First-principles data

HSE06 gives CuNbO₄ in P2/c a computed bandgap of 1.97 eV.
r²SCAN gives ScZnPO in R-3m a shear modulus G of 59 GPa and an elastic modulus of 150 GPa.
r²SCAN gives Hf4ZrC5 in I4/m a shear modulus G of 189 GPa and an elastic modulus of 451 GPa.
r2SCAN+U gives CuVO₃ in Pna2₁ a formation energy per atom of -1.71 eV/atom.
r²SCAN gives Y₂Ru₃Ir in R-3m a density of 10.53 g cm⁻³, a ΔE vs. competing phases of 22 meV/atom, a crystal binding energy relative to isolated atoms of 6.17 eV/atom and a total density of states (TDOS) at E_F of 0.77 per eV per atom.
r²SCAN predicts that BaRuO₄ in I4₁/a has a computed bandgap of 1.01 eV.
Experiment gives CoV2O6 (C2/m) an ordered moment of 4.77 μB (for Co, including a large orbital part, at 4 K, by neutron diffraction, on a powder) and a saturation moment per atom of 0.5 μB (powder, in a saturating field, 2 K, SQUID-VSM). r2SCAN+U gives α-CoV2O6 in C2/m a maximum local magnetic moment of 2.57 Bohr magnetons, a magnetization of 0.00 T and an energy by which FM order is favored over the best competing order of -1 meV per magnetic atom.
HSEsol gives Ca₄CdO₅ in I4/m a volume per atom of 13.2 Å³/atom.
HSE06 predicts that LiBa₂Mg₂Al₅N₈ in P-1 has a computed bandgap of 3.60 eV.
r²SCAN gives Cs₂ZnSi₄ in Fddd a magnetic moment of 0.00 Bohr magnetons per atom.
r2SCAN+rVV10 gives Sr₃PbSe₄ in I4/mmm a volume per atom of 30.1 Å³/atom.
r²SCAN gives Ag₃Cl₂F₂ in P-1 a volume per atom of 18.7 Å³/atom.